First-principles data

At the LDA level, L12 Pd3Sn (Pm-3m) shows an atomic volume of 15.4 Å3/atom. When it is measured, the volume is 15.71 Å³/atom (diffraction). According to PBEsol, NbScPb₂O₆ (Amm2, No. 38) has a length of lattice vector a of 8.033 Å, a cell length b of 5.794 Å, a lattice parameter c of 5.894 Å, a crystallographic density Dx of 7.848 g/cc, a nearest-neighbor distance averaged over all atoms of 2.031 Å and a minimum distance from Nb to its nearest neighbors of 1.864 Å.